Calculated properties

We ran DFT-r2SCAN on Ag2SrGeSe4 (space group I222, orthorhombic) and found that its cell volume per atom is 25.8 Å^3/atom.

We ran HSEsol on Ca5Pb2HgBr16 (space group Cm) (no spin) and found that its cell volume per atom is 34.5 Å^3/atom.

When monazite-type BiPO4 (space group P21/c, monoclinic) (NSP calculation) is calculated with DFT-r2SCAN, the cell volume per atom is 12.4 Å^3/atom. Experiment gives BiPO4 (P21/m) a volume of 13.44 Å³/atom (diffraction).

When InAg3Sr2 (space group Cm, monoclinic) is calculated with r2SCAN+rVV10, the cell volume per atom is 26.0 Å^3/atom.

We ran r2SCAN+rVV10 on Al2Rb2Sb3 (space group C2/m, monoclinic) and found that its cell volume per atom is 33.9 Å^3/atom.

When Cu15Ba16TlO24 (space group Cm, monoclinic) is calculated with r2SCANh, the cell volume per atom is 21.3 Å^3/atom.

We ran DFT-r2SCAN on TlCdZr2 (space group Cmmm, orthorhombic) and found that its cell volume per atom is 21.9 Å^3/atom.

We ran r2SCAN+rVV10 on InSbS3 (space group Cmc21, orthorhombic) and found that its cell volume per atom is 23.8 Å^3/atom.